Crystal & Symmetry & System & Functional & Remark & Result & observed \\
\hline
BiBr$_{3}$ (bismuth tribromide) & - & freestanding sheet & PBE+D3 & - & E$_{vac}$ − E$_{CBM}$ 4.32 eV & - \\
Ga4 In4 S1 Se7 & P3m1 & +1.5% biaxial strain in the (0001) plane & PBE+D3(BJ) & doubtful: the gap is so narrow that the bands may be inverted & orientationally averaged effective hole mass (harmonic average) 0.126 m0 & - \\
orthorhombic strontium stannate & Pnma & - & PBEsol & - & ρ$_{calc}$ 6.357 g/cc; mean nearest-neighbor separation 2.155 Å; a-axis lattice constant 5.746 Å; unit cell dimension b 8.090 Å; lattice constant c 5.717 Å; mean Sn-site bond distance (CN = 6) 2.071 Å & density 6.434 g/cm³ (perovskite, from unit-cell volume), a = 4.033 Å (perovskite, on the paper's own axes) \\
Mo2 W1 & Fmmm & -1% biaxial strain in the (100) plane & rev-vdW-DF2 & - & electronic DOS in a window of about ±0.2 eV centered on the Fermi energy 0.547 states/eV per atom; ⟨v$_{F}$⟩ 7.797 10⁵ m/s; energy relative to the unstrained structure 5.428 meV per atom; ⟨σ$_{∥}$⟩ (tension positive) -5.537 GPa & - \\
Ag1 Hf1 & P4/nmm & - & PBEsol & - & mean atomic volume 18.7 Å^3/atom & - \\
AgI (silver(I) iodide) & F$\bar{4}$3m & started as I-4m2 & PBEsol & without LO-TO splitting & ω$_{max}$(Γ) 107 1/cm & AgI (P63mc): highest zone-centre phonon 112 cm⁻¹ (nanostructure, Raman scattering) \\
Ni3Al5 & P4/mmm & +2% biaxial strain in the (001) plane & PBEsol & - & energy relative to the unstrained structure 2.981 meV per atom; ⟨σ$_{∥}$⟩ (tension positive) 1.365 GPa & - \\
CdHgZnTe3 & P3m1 & - & PET-OMat-S+D3(BJ) (machine-learned potential) & without LO-TO splitting & ω$_{max}$(Γ) 184 1/cm & - \\
Al3 La2 O9 Y1 & Cmmm & - & r2SCAN & - & theoretical energy band gap 3.78 eV & - \\
S1 Te1 Zn2 & R3m & +2.25% uniaxial strain along [0001] & HSE06 & - & theoretical energy band gap 1.12 eV & unstrained ZnS0.5Te0.5 (alloy): band gap 2.36 eV \\
Se4 Ti1 Zr1 & P2/m & +1% biaxial strain in the (100) plane & PBE+D3(BJ) & - & mean atomic volume 22.7 Å^3/atom & unstrained Se4 Ti1 Zr1 (P2/m): volume 23.13 Å³/atom (diffraction) \\
L12 Fe$_{3}$Pd & Pm$\bar{3}$m & spins alternating (111) planes & PBE & - & mean atomic volume 12.6 Å^3/atom & Fe3Pd (Pm-3m): volume 13.91 Å³/atom (diffraction) \\